Benchmark for mullite-type Bi2Ga4O9

### Highest zone-center phonon (calculated without LO-TO splitting)
| source | value | notes |
|---|---|---|
| r²SCAN | 859 cm⁻¹ | calculated |
| r²SCANh | 878 cm⁻¹ | calculated |
| HSE | 877 cm⁻¹ | calculated |
| lab | 851 cm⁻¹ | powder, FTIR absorption peak |

### Band gap
| source | value | notes |
|---|---|---|
| mBJ | 4.25 eV | calculated |
| GGA-PBE | 2.93 eV | calculated |
| GW (G0W0@r²SCAN) | 4.82 eV | calculated |
| r²SCAN | 3.43 eV | calculated |
| LAK | 3.41 eV | calculated |
| HSE | 4.24 eV | calculated |
| vdW-DF3-opt2 | 2.82 eV | calculated |
| LDA | 2.82 eV | calculated |
| PBE0 | 5.03 eV | calculated |
| AM05 | 2.99 eV | calculated |
| revPBE+D3 | 2.95 eV | calculated |
| HSEsol | 4.21 eV | calculated |
| GGA-PBEsol | 2.86 eV | calculated |
| DD-RSH-CAM | 5.16 eV | calculated |
| lab | 2.75 eV | powder |

### Bulk modulus
| source | value | notes |
|---|---|---|
| r²SCAN | 104 GPa | calculated |
| PBE0 | 101 GPa | calculated |
| revPBE | 79.8 GPa | calculated |
| vdW-DF-cx | 94.3 GPa | calculated |
| PBE+D3 | 90.8 GPa | calculated |
| GGA-PBEsol | 93.7 GPa | calculated |
| optB88-vdW | 92.6 GPa | calculated |
| GGA-PBE | 85.5 GPa | calculated |
| rev-vdW-DF2 | 92.1 GPa | calculated |
| BEEF-vdW | 82.2 GPa | calculated |
| revPBE+D3 | 89.6 GPa | calculated |
| HSE | 100 GPa | calculated |
| LDA | 104 GPa | calculated |
| RPBE | 78.2 GPa | calculated |
| lab | 102 GPa | synchrotron powder XRD in diamond anvil cell |

### Volume
| source | value | notes |
|---|---|---|
| vdW-DF-cx | 13.08 Å³/atom | calculated |
| r²SCAN | 13.03 Å³/atom | calculated |
| SCAN | 13.01 Å³/atom | calculated |
| r²SCAN+rVV10 | 12.85 Å³/atom | calculated |
| HSE | 13.11 Å³/atom | calculated |
| LDA | 12.55 Å³/atom | calculated |
| optB86b-vdW | 13.22 Å³/atom | calculated |
| PBE0 | 13.09 Å³/atom | calculated |
| LAK | 13.47 Å³/atom | calculated |
| optB88-vdW | 13.38 Å³/atom | calculated |
| GGA-PBEsol | 13.02 Å³/atom | calculated |
| revPBE+D3 | 13.25 Å³/atom | calculated |
| GGA-PBE | 13.64 Å³/atom | calculated |
| r²SCAN+D4 | 12.87 Å³/atom | calculated |
| lab | 12.27 Å³/atom | 293 K, diffraction |